Relaxed structures from a DFT study of Zr on Ge's site in GeTe (R3m)

They can include metastable forms and reference structures, such as a clean host or a free molecule. Learned potentials proposed many of the starting structures, and made any amorphous part.

A periodic cell (Ge24Te25Zr, charge +2), relaxed in r2SCAN+rVV10 with forces of up to 0.48 eV/Å left:
50
Lattice="0 0 -10.8076 10.4285 6.0209 -3.6025 0 -12.0418 -3.6025" pbc="T T T"
Ge 10.422 -1.308 -14.605
Ge 8.121 -4.685 -14.525
Te 0.051 -9.457 -13.074
Te 8.243 4.742 -13.063
Te 2.151 -6.001 -12.999
Te 6.308 -6.002 -13.025
Te 4.219 -2.409 -12.957
Te 8.375 -2.41 -13.037
Te 6.289 1.184 -12.986
Ge 6.43 3.698 -11.062
Ge 4.257 -0.001 -10.964
Ge 4.186 -7.234 -10.883
Ge 2.054 -3.653 -10.941
Ge 6.319 -3.65 -10.853
Ge 8.352 0.006 -10.873
Ge 10.425 -3.61 -10.846
Te 2.276 -1.273 -9.473
Te 2.136 -8.406 -9.407
Te 0.042 -4.764 -9.357
Te 4.215 -4.825 -9.408
Te 6.32 -1.18 -9.398
Te 8.397 2.422 -9.421
Te 8.379 -4.821 -9.33
Te 4.144 2.374 -9.34
Zr 0.062 0.021 -8.257
Ge 4.088 -2.383 -7.403
Ge 2.435 1.387 -7.362
Ge 2.089 -6.053 -7.275
Ge 6.172 -5.993 -7.35
Ge 0.018 -2.687 -7.318
Ge 8.308 -2.441 -7.34
Ge 6.273 1.193 -7.281
Ge 8.332 4.797 -7.242
Te 4.184 -7.209 -5.782
Te 2.116 -3.609 -5.832
Te 6.338 -3.628 -5.756
Te 4.233 0.007 -5.802
Te 8.37 0.019 -5.803
Te 0.042 -7.207 -5.75
Te 6.279 3.607 -5.745
Te 0 -0.013 -5.481
Ge 2.147 -8.38 -3.755
Ge 4.193 -4.842 -3.67
Ge 6.243 -1.212 -3.668
Ge 8.339 2.294 -3.746
Ge 4.105 2.355 -3.654
Ge 0.01 -4.769 -3.648
Ge 2.097 -1.227 -3.639
Te 0.024 -2.398 -2.128
Te 2.072 1.186 -2.122

A periodic cell (Ge49Te50Zr, charge +1, atomic moments summing to 0.5 μB), relaxed in r2SCAN+rVV10:
100
Lattice="10.4285 -6.0209 -7.205 0 12.0418 -7.205 10.4285 6.0209 7.205" pbc="T T T"
Zr 10.418 6.052 -11.769
Ge 10.42 3.313 -10.893
Ge 8.095 7.374 -10.833
Ge 12.746 7.369 -10.835
Te 10.419 -1.171 -9.395
Te 8.316 2.446 -9.419
Te 12.521 2.446 -9.424
Te 6.224 6.085 -9.395
Te 14.614 6.083 -9.395
Te 4.153 9.703 -9.368
Te 8.317 9.707 -9.421
Te 12.525 9.707 -9.418
Te 16.688 9.702 -9.365
Te 10.411 6.058 -9.048
Ge 10.427 1.157 -7.274
Ge 8.329 4.739 -7.284
Ge 12.516 4.74 -7.284
Ge 6.271 8.384 -7.241
Ge 10.424 8.426 -7.208
Ge 14.575 8.382 -7.242
Ge 8.367 12.038 -7.199
Ge 12.486 12.038 -7.201
Te 10.424 -3.412 -5.858
Te 2.181 10.8 -5.853
Te 18.658 10.8 -5.854
Te 8.331 0.068 -5.803
Te 12.515 0.069 -5.806
Te 14.616 3.64 -5.757
Te 10.418 3.659 -5.798
Te 4.179 7.254 -5.802
Te 8.335 7.259 -5.768
Te 12.502 7.258 -5.77
Te 16.662 7.254 -5.805
Te 6.272 10.901 -5.768
Te 14.57 10.901 -5.767
Te 6.222 3.635 -5.749
Te 10.424 10.923 -5.714
Ge 10.428 -1.258 -3.754
Ge 4.134 9.616 -3.756
Ge 12.501 2.348 -3.653
Ge 4.138 2.354 -3.651
Ge 8.348 2.35 -3.654
Ge 2.09 5.926 -3.662
Ge 18.758 5.928 -3.662
Ge 16.714 9.613 -3.749
Ge 6.213 -1.202 -3.647
Ge 14.637 -1.202 -3.649
Ge 16.714 2.349 -3.65
Ge 10.424 5.94 -3.611
Ge 6.242 5.964 -3.644
Ge 14.61 5.967 -3.641
Ge 8.331 9.556 -3.641
Ge 12.523 9.557 -3.644
Ge 6.308 13.207 -3.648
Ge 14.542 13.208 -3.649
Ge 10.422 13.27 -3.614
Te 6.249 1.257 -2.179
Te 10.42 1.268 -2.182
Te 14.59 1.255 -2.181
Te 8.314 4.848 -2.151
Te 4.156 4.853 -2.174
Te 16.684 4.853 -2.176
Te 6.237 8.467 -2.185
Te 10.423 8.468 -2.156
Te 14.604 8.466 -2.182
Te 8.339 12.08 -2.177
Te 12.5 12.081 -2.18
Te 2.069 1.242 -2.144
Te 18.776 1.244 -2.144
Te 12.529 4.847 -2.15
Te 10.419 15.71 -2.143
Ge 4.22 -0.024 -0.074
Ge 16.628 -0.023 -0.072
Ge 2.139 3.588 -0.098
Ge 10.423 3.553 -0.069
Ge 18.717 3.591 -0.094
Ge 8.338 7.154 -0.055
Ge 12.506 7.155 -0.055
Ge 10.426 10.701 -0.056
Ge 8.338 14.348 -0.069
Ge 12.514 14.349 -0.071
Ge 6.271 3.578 -0.016
Ge 14.572 3.582 -0.01
Ge 4.205 7.196 -0.046
Ge 16.653 7.191 -0.047
Ge 6.254 10.731 -0.047
Ge 14.602 10.733 -0.043
Te 8.329 2.471 1.431
Te 12.505 2.47 1.431
Te 6.252 6.063 1.434
Te 10.42 6.053 1.408
Te 14.585 6.065 1.432
Te 8.341 9.653 1.428
Te 12.501 9.654 1.428
Te 4.107 2.432 1.476
Te 16.733 2.434 1.476
Te 10.422 13.298 1.459
Ge 8.361 4.791 3.605
Ge 12.486 4.789 3.604
Ge 10.425 8.333 3.575

A periodic cell (Ge24Te25Zr, charge +2), relaxed in HSE06:
50
Lattice="0 0 -10.8076 10.4285 6.0209 -3.6025 0 -12.0418 -3.6025" pbc="T T T"
Ge 8.315 -4.853 -14.421
Ge 10.398 -1.178 -14.414
Te 0.043 -9.706 -13.093
Te 2.102 -6.048 -12.954
Te 6.3 1.228 -12.966
Te 8.459 4.879 -13.025
Te 6.269 -6.029 -12.93
Te 4.197 -2.411 -12.947
Te 8.361 -2.412 -12.927
Ge 6.097 -3.551 -10.932
Ge 8.302 -0.018 -10.85
Ge 4.141 -7.25 -10.833
Ge 2.064 -3.635 -10.838
Ge 10.407 -3.639 -10.846
Ge 4.182 0.01 -10.846
Ge 6.227 3.591 -10.831
Ge 10.386 3.601 -10.819
Te 2.045 -1.137 -9.492
Te 4.176 -4.793 -9.351
Te 6.246 -1.183 -9.35
Te 2.099 -8.439 -9.307
Te 0.024 -4.814 -9.33
Te 8.348 -4.817 -9.31
Te 4.194 2.419 -9.32
Te 8.344 2.419 -9.325
Ge 10.406 1.03 -7.329
Ge 8.329 4.806 -7.282
Ge 2.08 -6.02 -7.226
Ge 6.256 -6.019 -7.223
Ge 4.182 -2.455 -7.21
Ge 8.319 -2.424 -7.236
Ge 2.079 1.197 -7.201
Ge 6.225 1.185 -7.229
Te 4.216 -7.205 -5.762
Te 0.013 -7.206 -5.743
Te 2.094 -3.599 -5.723
Te 6.276 -3.598 -5.728
Te 0.004 -0.003 -5.701
Te 4.173 0.01 -5.706
Te 8.371 -0.016 -5.749
Te 6.262 3.613 -5.729
Ge 4.331 2.497 -3.779
Ge 2.103 -8.432 -3.641
Ge 4.137 -4.847 -3.646
Ge 2.055 -1.213 -3.643
Ge 6.256 -1.214 -3.624
Ge 8.345 2.4 -3.622
Te 0.005 -2.408 -2.105
Te 2.091 1.204 -2.148
Zr 0.038 0.02 -0.465

A periodic cell (Ge24Te25Zr, charge +1, net moment 1 μB), relaxed in HSE06:
50
Lattice="0 0 -10.8076 10.4285 6.0209 -3.6025 0 -12.0418 -3.6025" pbc="T T T"
Ge 10.427 -1.327 -14.621
Ge 8.113 -4.692 -14.541
Te 8.371 -2.423 -13.056
Te 0.07 -9.451 -13.05
Te 2.15 -6.008 -13
Te 6.3 -6.007 -13.023
Te 4.223 -2.401 -12.968
Te 6.296 1.197 -13.001
Te 8.214 4.726 -13.006
Ge 4.25 0.017 -10.968
Ge 6.404 3.681 -11.03
Ge 4.201 -7.248 -10.877
Ge 2.069 -3.643 -10.932
Ge 6.324 -3.644 -10.858
Ge 8.36 -0.004 -10.862
Te 2.13 -8.412 -9.423
Te 4.218 -4.832 -9.413
Te 8.363 -4.827 -9.364
Te 2.293 -1.257 -9.447
Te 6.316 -1.179 -9.398
Te 8.39 2.415 -9.418
Te 0.051 -4.744 -9.349
Te 4.111 2.358 -9.318
Te 10.4 5.988 -9.041
Zr 0.058 0.019 -8.178
Ge 6.201 -6.009 -7.351
Ge 4.076 -2.373 -7.422
Ge 2.092 -6.045 -7.283
Ge 0.006 -2.692 -7.332
Ge 8.323 -2.434 -7.332
Ge 6.267 1.218 -7.273
Ge 2.401 1.37 -7.345
Ge 8.34 4.799 -7.278
Ge 0.009 -9.664 -7.245
Te 2.103 -3.602 -5.854
Te 0.047 -7.207 -5.765
Te 4.196 -7.212 -5.797
Te 4.223 0.006 -5.822
Te 8.367 0.023 -5.812
Te 6.361 -3.627 -5.746
Te 6.262 3.6 -5.702
Ge 2.154 -8.396 -3.761
Ge 8.338 2.33 -3.752
Ge 0.018 -4.766 -3.653
Ge 4.189 -4.826 -3.657
Ge 6.252 -1.212 -3.677
Ge 4.159 2.384 -3.682
Ge 2.077 -1.203 -3.644
Te 0.015 -2.409 -2.159
Te 2.103 1.198 -2.148

A periodic cell (Ge24Te25Zr), relaxed in HSE06:
50
Lattice="0 0 -10.8076 10.4285 6.0209 -3.6025 0 -12.0418 -3.6025" pbc="T T T"
Ge 8.122 -4.688 -14.565
Te 8.371 -2.424 -13.062
Te 0.097 -9.463 -13.047
Te 2.155 -6.007 -13
Te 6.299 -6.017 -13.003
Te 4.227 -2.389 -12.972
Te 6.293 1.204 -12.995
Te 8.196 4.716 -12.978
Ge 0.006 -7.367 -11.039
Ge 4.247 0.044 -10.98
Ge 6.355 3.652 -10.987
Ge 4.221 -7.257 -10.9
Ge 2.084 -3.623 -10.931
Ge 6.329 -3.65 -10.866
Ge 8.366 0.003 -10.851
Te 2.131 -8.421 -9.434
Te 4.222 -4.839 -9.417
Te 8.355 -4.838 -9.37
Te 2.294 -1.229 -9.444
Te 6.318 -1.175 -9.397
Te 8.382 2.42 -9.399
Te 0.064 -4.732 -9.349
Te 4.093 2.348 -9.291
Te 10.362 5.967 -8.996
Zr 0.042 0.01 -8.13
Ge 6.219 -6.03 -7.357
Ge 0.015 -2.686 -7.359
Ge 4.066 -2.358 -7.438
Ge 2.1 -6.044 -7.297
Ge 8.348 -2.431 -7.33
Ge 6.269 1.24 -7.297
Ge 2.343 1.337 -7.326
Ge 8.331 4.794 -7.325
Ge 0.017 -9.684 -7.247
Te 2.099 -3.602 -5.859
Te 0.058 -7.209 -5.768
Te 4.202 -7.217 -5.791
Te 4.216 0.012 -5.833
Te 8.364 0.03 -5.815
Te 6.376 -3.623 -5.746
Te 6.247 3.591 -5.66
Ge 2.175 -8.411 -3.775
Ge 8.328 2.356 -3.756
Ge 0.018 -4.76 -3.661
Ge 6.257 -1.204 -3.694
Ge 4.198 2.407 -3.709
Ge 4.199 -4.823 -3.646
Ge 2.065 -1.188 -3.645
Te 0.001 -2.41 -2.165
Te 2.108 1.202 -2.132

A periodic cell (Ge24Te25Zr, net moment 2 μB), relaxed in HSE06:
50
Lattice="0 0 -10.8076 10.4285 6.0209 -3.6025 0 -12.0418 -3.6025" pbc="T T T"
Ge 8.13 -4.689 -14.57
Te 8.392 -2.417 -13.056
Te 0.059 -9.438 -13.034
Te 2.162 -6.005 -13
Te 6.308 -5.999 -13.025
Te 4.24 -2.405 -12.955
Te 6.284 1.196 -12.991
Te 8.196 4.716 -13.002
Ge 0.002 -7.332 -11.03
Ge 4.234 0.012 -10.958
Ge 6.391 3.674 -11.022
Ge 4.205 -7.254 -10.894
Ge 10.427 -3.675 -10.886
Ge 2.093 -3.639 -10.934
Ge 6.318 -3.647 -10.872
Ge 8.366 -0.006 -10.871
Te 2.123 -8.41 -9.43
Te 4.22 -4.836 -9.419
Te 8.361 -4.83 -9.368
Te 2.297 -1.274 -9.433
Te 6.324 -1.171 -9.397
Te 8.402 2.418 -9.422
Te 0.059 -4.729 -9.337
Te 4.106 2.355 -9.294
Te 10.41 5.996 -8.988
Zr 0.054 0.016 -8.181
Ge 0.018 -2.679 -7.364
Ge 4.093 -2.377 -7.431
Ge 2.08 -6.039 -7.269
Ge 6.211 -6.044 -7.338
Ge 8.338 -2.415 -7.333
Ge 6.263 1.223 -7.291
Ge 2.361 1.348 -7.33
Ge 8.355 4.807 -7.29
Te 2.116 -3.587 -5.852
Te 4.19 -7.22 -5.787
Te 4.221 -0.001 -5.83
Te 8.365 0.027 -5.819
Te 0.052 -7.188 -5.749
Te 6.375 -3.628 -5.735
Te 6.263 3.599 -5.689
Ge 2.141 -8.407 -3.752
Ge 0.014 -4.771 -3.668
Ge 4.191 -4.82 -3.667
Ge 2.044 -1.197 -3.681
Ge 6.252 -1.224 -3.666
Ge 4.149 2.378 -3.686
Ge 8.313 2.355 -3.735
Te 0.011 -2.409 -2.163
Te 2.102 1.198 -2.142

A periodic cell (Ge24Te25Zr, charge +2), relaxed in DD-RSH-CAM:
50
Lattice="0 0 -10.8076 10.4285 6.0209 -3.6025 0 -12.0418 -3.6025" pbc="T T T"
Ge 8.311 -4.855 -14.436
Ge 10.397 -1.177 -14.428
Te 0.043 -9.704 -13.074
Te 6.298 1.226 -12.951
Te 8.46 4.88 -12.998
Te 2.102 -6.045 -12.938
Te 6.266 -6.031 -12.918
Te 4.194 -2.409 -12.936
Te 8.36 -2.415 -12.916
Ge 6.109 -3.558 -10.945
Ge 10.41 -3.639 -10.868
Ge 4.179 0.007 -10.859
Ge 8.301 -0.021 -10.867
Ge 4.144 -7.25 -10.849
Ge 2.065 -3.633 -10.849
Ge 6.225 3.59 -10.848
Ge 10.382 3.599 -10.835
Te 2.047 -1.138 -9.474
Te 2.1 -8.44 -9.295
Te 0.025 -4.814 -9.316
Te 4.181 -4.796 -9.336
Te 8.347 -4.812 -9.295
Te 6.249 -1.184 -9.334
Te 4.194 2.418 -9.305
Te 8.341 2.418 -9.314
Ge 10.406 1.044 -7.342
Ge 8.332 4.808 -7.303
Ge 2.08 -6.023 -7.241
Ge 6.257 -6.022 -7.235
Ge 4.183 -2.456 -7.224
Ge 8.32 -2.424 -7.247
Ge 2.079 1.197 -7.217
Ge 6.226 1.187 -7.246
Te 0.014 -7.21 -5.732
Te 4.213 -7.206 -5.747
Te 2.092 -3.599 -5.712
Te 6.277 -3.598 -5.713
Te 0.004 -0.002 -5.693
Te 4.173 0.011 -5.694
Te 8.371 -0.01 -5.733
Te 6.269 3.616 -5.716
Ge 4.319 2.49 -3.796
Ge 2.1 -8.433 -3.654
Ge 4.134 -4.848 -3.663
Ge 2.056 -1.211 -3.664
Ge 6.254 -1.212 -3.639
Ge 8.344 2.402 -3.633
Te 0.008 -2.411 -2.091
Te 2.093 1.205 -2.141
Zr 0.038 0.02 -0.446

A periodic cell (Ge24Te25Zr, charge +1, net moment 1 μB), relaxed in DD-RSH-CAM:
50
Lattice="0 0 -10.8076 10.4285 6.0209 -3.6025 0 -12.0418 -3.6025" pbc="T T T"
Ge 10.425 -1.325 -14.629
Ge 8.113 -4.694 -14.544
Te 0.073 -9.461 -13.055
Te 2.15 -6.013 -12.988
Te 6.3 -6.013 -12.997
Te 4.227 -2.402 -12.952
Te 8.376 -2.42 -13.031
Te 6.3 1.201 -12.985
Te 8.226 4.733 -13.018
Ge 2.064 -3.64 -10.955
Ge 4.253 0.02 -10.995
Ge 6.399 3.678 -11.041
Ge 4.193 -7.251 -10.896
Ge 6.325 -3.646 -10.869
Ge 8.358 0.004 -10.874
Te 2.285 -1.25 -9.452
Te 2.125 -8.406 -9.398
Te 4.212 -4.831 -9.404
Te 6.312 -1.177 -9.387
Te 8.385 2.418 -9.393
Te 0.051 -4.757 -9.344
Te 8.362 -4.829 -9.348
Te 4.124 2.365 -9.316
Te 10.405 5.991 -9.024
Zr 0.055 0.018 -8.171
Ge 6.2 -6.005 -7.377
Ge 4.077 -2.376 -7.43
Ge 8.323 -2.439 -7.355
Ge 0.007 -9.656 -7.254
Ge 2.096 -6.04 -7.294
Ge 0.005 -2.691 -7.336
Ge 6.26 1.213 -7.291
Ge 2.397 1.367 -7.343
Ge 8.336 4.797 -7.289
Te 4.202 -7.211 -5.781
Te 2.107 -3.6 -5.829
Te 4.224 -0.001 -5.796
Te 8.365 0.018 -5.802
Te 0.048 -7.203 -5.749
Te 6.349 -3.62 -5.741
Te 6.261 3.6 -5.692
Ge 2.157 -8.395 -3.788
Ge 8.341 2.326 -3.777
Ge 0.017 -4.765 -3.663
Ge 4.195 -4.832 -3.669
Ge 2.083 -1.209 -3.653
Ge 6.258 -1.211 -3.688
Ge 4.157 2.382 -3.695
Te 0.012 -2.408 -2.143
Te 2.103 1.198 -2.134

A periodic cell (Ge24Te25Zr), relaxed in DD-RSH-CAM:
50
Lattice="0 0 -10.8076 10.4285 6.0209 -3.6025 0 -12.0418 -3.6025" pbc="T T T"
Ge 8.123 -4.687 -14.567
Te 0.098 -9.473 -13.054
Te 2.154 -6.012 -12.988
Te 6.302 -6.021 -12.979
Te 4.232 -2.391 -12.955
Te 8.375 -2.42 -13.034
Te 6.296 1.208 -12.981
Te 8.203 4.72 -12.991
Ge 0.002 -7.364 -11.046
Ge 2.078 -3.622 -10.954
Ge 4.249 0.043 -11.007
Ge 6.352 3.651 -11.004
Ge 4.215 -7.257 -10.919
Ge 6.33 -3.651 -10.876
Ge 8.363 0.01 -10.864
Te 2.287 -1.223 -9.451
Te 2.128 -8.414 -9.407
Te 4.216 -4.838 -9.405
Te 8.355 -4.838 -9.352
Te 6.313 -1.173 -9.385
Te 8.38 2.423 -9.376
Te 0.063 -4.748 -9.343
Te 4.1 2.352 -9.288
Te 10.375 5.974 -8.983
Zr 0.037 0.007 -8.128
Ge 6.215 -6.024 -7.384
Ge 0.016 -2.686 -7.36
Ge 4.066 -2.362 -7.446
Ge 8.346 -2.436 -7.353
Ge 0.016 -9.673 -7.255
Ge 2.106 -6.037 -7.309
Ge 6.266 1.234 -7.316
Ge 2.341 1.336 -7.322
Ge 8.327 4.791 -7.332
Te 0.059 -7.204 -5.751
Te 4.207 -7.217 -5.776
Te 2.105 -3.601 -5.83
Te 4.22 0.006 -5.806
Te 8.361 0.024 -5.803
Te 6.362 -3.615 -5.739
Te 6.248 3.593 -5.652
Ge 2.176 -8.409 -3.801
Ge 8.331 2.349 -3.782
Ge 0.017 -4.759 -3.671
Ge 4.204 -4.829 -3.659
Ge 2.073 -1.195 -3.654
Ge 6.266 -1.203 -3.706
Ge 4.194 2.405 -3.721
Te 0 -2.41 -2.147
Te 2.107 1.201 -2.117

A periodic cell (Ge24Te25Zr, net moment 2 μB), relaxed in DD-RSH-CAM:
50
Lattice="0 0 -10.8076 10.4285 6.0209 -3.6025 0 -12.0418 -3.6025" pbc="T T T"
Ge 8.126 -4.695 -14.574
Ge 10.427 -1.307 -14.639
Te 0.061 -9.454 -13.045
Te 2.16 -6.011 -12.99
Te 6.305 -6.006 -12.994
Te 8.395 -2.415 -13.029
Te 6.287 1.202 -12.976
Te 8.213 4.726 -13.015
Te 4.242 -2.408 -12.938
Ge 2.09 -3.64 -10.959
Ge 4.234 0.017 -10.988
Ge 6.388 3.672 -11.034
Ge 4.199 -7.254 -10.916
Ge 6.318 -3.649 -10.883
Ge 8.359 0 -10.89
Te 2.119 -8.403 -9.401
Te 4.215 -4.833 -9.405
Te 8.359 -4.829 -9.351
Te 2.284 -1.264 -9.443
Te 6.317 -1.17 -9.387
Te 8.394 2.419 -9.391
Te 0.061 -4.75 -9.334
Te 4.122 2.365 -9.288
Te 10.413 5.998 -8.975
Zr 0.056 0.017 -8.165
Ge 6.21 -6.036 -7.365
Ge 0.011 -2.68 -7.366
Ge 4.095 -2.382 -7.438
Ge 8.336 -2.416 -7.358
Ge 0.001 -9.679 -7.287
Ge 2.085 -6.032 -7.281
Ge 6.26 1.218 -7.312
Ge 2.367 1.351 -7.328
Ge 8.345 4.801 -7.293
Te 4.198 -7.221 -5.772
Te 2.12 -3.586 -5.826
Te 4.224 -0.008 -5.8
Te 8.365 0.021 -5.804
Te 0.05 -7.186 -5.732
Te 6.359 -3.616 -5.733
Te 6.262 3.6 -5.677
Ge 2.146 -8.409 -3.782
Ge 8.32 2.35 -3.762
Ge 0.013 -4.77 -3.678
Ge 4.193 -4.829 -3.685
Ge 2.059 -1.203 -3.685
Ge 6.259 -1.223 -3.679
Ge 4.147 2.377 -3.704
Te 0.011 -2.411 -2.145
Te 2.104 1.199 -2.129
